According to DFT (LDA), a sheet of Bi3Se4 in R-3m (1 layer) has a work function of 4.88 eV. Measurements on ZnS (F-43m) find a volume of 19.84 Å³/atom (diffraction). According to PET-MAD-S 1.6 (machine-learned potential), zinc-blende ZnS has a volume of 19.6 Å³/atom. According to DFT-PBEsol, a neutral O vacancy (site 5 of 5) in TaNbO5 in Pm (28-atom cell) (remark: doubtful: the moment doesn't fit the electron count, so bands are partly filled on this k-mesh) has a net spin moment of the cell of 1.032 μB and a largest spin moment on one atom of 0.411 μB. At the revPBE level, the (110) surface of NiH in Fm-3m (5.3 Å film) (remark: doubtful) shows a density of states within about 0.2 eV of the Fermi level of 0.669 states/eV per atom. According to DFT-r2SCAN, HfZrO4 in P-4m2 (remark: doubtful) has a hole mass (harmonic mean over directions) of 1.586 m_e. At the rVV10 level, MnNiCl2Br2 in C2/m shows a mean spacing of the layers of 6.043 Å. As measured, bulk In0.5Ga0.5Sb (alloy, F-43m) has a band gap of 0.34 eV. According to HSE06+D3(BJ)-ATM, a (11-20)-oriented CuPt-ordered In0.5Ga0.5Sb surface (thickness t = 11.4 Å) has a calculated smallest direct gap of 0.983 eV. According to r2SCAN+D3(BJ), an ultrathin sheet of Sb2SeTe2 in R3m (layer number N = 1) (remark: doubtful: it includes the strain energy of another functional's geometry) has a formation energy of -0.09 eV/atom. According to PBE+D3(BJ), NdLaBr4 in C2/m has a mean spacing of the layers of 6.225 Å. At the PBE0@PBE level, a (11-20)-oriented Mg3SSe2 surface in P3m1 (thickness t = 4.1 Å) shows an electron affinity of 2.65 eV. According to DFT-PBEsol, a (0001)-oriented D019 Mg3Sn surface (thickness t = 10.3 Å) has a density of states within about 0.2 eV of the Fermi level of 0.361 states/eV per atom. At the DFT-PBEsol level, a neutral N vacancy defect (next to 2 Si) in Zr3Si3N8 in R3 (28 atoms/cell) shows a net spin moment of the cell of 0.999 μB and a largest spin moment on one atom of 0.093 μB. According to DFT-HSE06, Cd6Se5Te in R3 has a calculated widest gap near the Fermi level of 1.622 eV and a calculated gap between filled and empty levels of 1.622 eV. At the DFT (LDA) level, a neutral N vacancy defect (next to 3 Ge and 1 Si) in ordered Sn0.5Ge2Si0.5N4 in C2/m (28-atom supercell, referenced to the pure elements) (remark: doubtful: it includes the strain energy of another functional's geometry) shows a formation energy of 3.32 eV. As measured, SrO (Fm-3m) has an electron affinity of 1 eV. According to DFT-HSE06, a (001)-oriented rock-salt strontium oxide surface in Fm-3m (thickness t = 10.4 Å) has an electron affinity of 1.15 eV. At the rVV10 level, a (010)-oriented GeSc2SeTe3 surface in Imm2 (thickness t = 8.8 Å) (remark: doubtful: it includes the strain energy of another functional's geometry) shows a surface energy of 0.47 J/m2.